KCo2CrCl8 (R-3) by r²SCAN+U+rVV10 → hole eff. mass (ab plane) 4.6 m₀, c-axis hole mass m_h,c 37 m₀
CsSrVBr6 (P312) by r²SCAN+U+rVV10 → electron effective mass m_n* (density of states) 4.4 m₀, effective density of states at the conduction band edge at 300 K 2.3e+20 per cm³, energy distance to the next-lowest conduction band with the same spin orientation 1.28 eV, spin splitting between the conduction band edges 1.25 eV, hole eff. mass 11 m₀, hole DOS effective mass 7.2 m₀
CaAu3Sn2 (C2/m) by r2SCAN → calcium electric field gradient (V_zz) 1.45 ×10²¹ V/m², EFG asymmetry (Ca) 0.20, size of the Ca NMR quadrupolar coupling C_Q 1.43 MHz, max. NQR freq. (Ca) 0.306 MHz
SrVF6 (P-1) by r²SCAN+U → hole effective mass m_h* at 16° from the (001) normal 18 m₀
Ni9InGe2 (P4/mmm) by r2SCAN → slope of ln(magnetic moment) vs. ln(volume) 1.64, bulk modulus under hydrostatic loading 198 GPa
PdSb2 (palladium diantimonide) (Pnnm) by r2SCAN → density of states at the Fermi level 0.42 per eV per atom
TiNbWIr (F-43m) by r2SCAN → Ti 3d partial density of states at the Fermi level per eV per Ti atom 0.25, Nb 4d partial density of states at the Fermi level per eV per Nb atom 0.29, W 5d partial density of states at the Fermi level per eV per W atom 0.22, Ir 5d partial density of states at the Fermi level per eV per Ir atom 0.22
La2Pt3AgAs4 (P-4m2) by r2SCAN → interband part of Im ε(ω) at a photon energy of 3 eV 13, interband part of Im ε(ω) at a photon energy of 5 eV 8.3
C2H6N4NaO4P (C2/c) by r²SCAN+rVV10 → hole effective mass m_h* at 2° from [001] 3.8 m₀, hole effective mass along the b axis 14 m₀, m_h* (2° from a*) 17 m₀
Mn3O4 (trimanganese tetroxide) (I4_1/a) by r²SCAN+U → maximum local spin magnetic moment μ_spin within a sphere 4.04 μ_B, energy change from the most favourable altermagnetic order to the most favourable competing order -3.5 meV per magnetic atom [lab value: Mn3O4 (I41/amd): ordered moment 4.2 μB (give or take 0.1, for Mn²⁺ on the tetrahedral site, the largest, at 10 K, by neutron diffraction, on a powder of the natural mineral)]
CsScVF6 (Imma) by HSE06 → calculated minimum vertical gap between the valence and conduction bands 2.83 eV
Ca6Mg2Ir (Fm-3m) by r2SCAN → average QTAIM charge of Ca 1.11 e, average QTAIM charge of Mg -1.56 e, average QTAIM charge of Ir -2.82 e
Rb2GeTeS2 (C2/m) by r²SCAN+rVV10 → energy above hull (E_hull) 10 meV atom⁻¹, cohesive energy E_c 3.39 eV/atom, calculated density 3.63 g/cc, heat of formation with spin-orbit effects included -0.995 eV/atom
KCu2NbS4 (Ama2) by r²SCAN shifted to the HSE06 gap → refractive index extrapolated to infinite wavelength 2.36, optical dielectric constant 5.58, refractive index at 589 nm 2.54, birefringence in the long-wavelength limit 0.132, Δn at 589 nm 0.160, V_d 8.4
Rh5Pt (P4/mmm) by r2SCAN → average QTAIM charge of Rh 0.04 e, average QTAIM charge of Pt -0.21 e
PdNTe (P2_1/c) by r²SCAN+rVV10 → calculated electronic band gap E_g with SOC included 0.00 eV
Ca4PdAg (P4/mcc) by r2SCAN → formation energy per atom -0.36 eV/atom
La2Pd2Au3 (C2/m) by r2SCAN → mean atomic volume 21.7 Å³ per atom
Zr5Sn3Sb (P63/mcm) by r2SCAN → density of states at the Fermi level with spin-orbit coupling 0.40 per eV per atom
Li4CuTeO6 (C2) by r2SCAN → electron effective mass m_n* (density of states) 16 m₀, effective density of states at the conduction band edge at 300 K 1.6e+21 per cm³, energy distance to the next-lowest conduction band with the same spin orientation 1.63 eV, hole eff. mass 22 m₀, hole DOS effective mass 14 m₀, effective DOS N_v (T = 300 K) 1.4e+21 per cm³
BaGaH4I (C2/m) by r²SCAN shifted to the HSE06 gap → refractive index extrapolated to infinite wavelength 1.91, optical dielectric constant 3.65, refractive index at 589 nm 1.97, birefringence in the long-wavelength limit 0.013, Δn at 589 nm 0.016, V_d 22
B8S16 (P21/c) by r²SCAN+rVV10 → energy above hull (E_hull) 12 meV atom⁻¹, cohesive energy E_c 4.59 eV/atom, calculated density 2.00 g/cc [lab value: B8S16 (phase not stated): density 1.96 g/cm³]
Rb4BaMn3F12 (Im-3m) by r²SCAN+U → average QTAIM charge of Rb 0.91 e, average QTAIM charge of Ba 1.67 e, average QTAIM charge of Mn 1.64 e, average QTAIM charge of F -0.85 e
Y6BiSb5 (C2/m) by r²SCAN+rVV10 → volume-normalized absorption cross section of a small nanosphere in water (400–700 nm) 12 μm²/μm³, volume-normalized absorption cross section of a small nanosphere in water (700–1350 nm) 4.4 μm²/μm³
FePt (iron platinum) (C2/m) by r2SCAN → magnetic moment 1.75 μB per atom [lab value: FePt (P4/mmm): saturation moment per atom 1.7 μB (magnetization)]
Cs2US2F2 (C2/m) by r²SCAN+rVV10 → formation energy per atom -2.60 eV/atom
La4CoBi (C2/m) by r2SCAN → mean atomic volume 30.9 Å³ per atom
SrSn2Bi (P4/mmm), 119Sn Mössbauer spectrum by r²SCAN+rVV10 → δ(Sn) relative to CaSnO3 or SnO2 2.69 mm/s, Sn Mössbauer ΔE_Q -1.12 mm/s, tin electric field gradient (V_zz) 13.1 ×10²¹ V/m², EFG asymmetry (Sn) 0.43
RbVF4·2H2O (C2/c) by r²SCAN+U shifted to the HSE06 gap → index of refraction at 589 nm for light polarized perpendicular to the ab-plane 1.45, refractive index for 589 nm light polarised parallel to the b-axis 1.47, refractive index along the a axis at 589 nm 1.49
Sc2Ga3Al (P6_3/mmc) by r2SCAN → ρλ figure of merit along the worst transport axis 15.6 ×10⁻¹⁶ Ω m²
SnAs2 (Pbam) by r²SCAN+rVV10 → average QTAIM charge of Sn 0.70 e, average QTAIM charge of As -0.35 e
CdAl2B28 (P1) by HSE06 → calculated electronic band gap E_g with SOC included 1.32 eV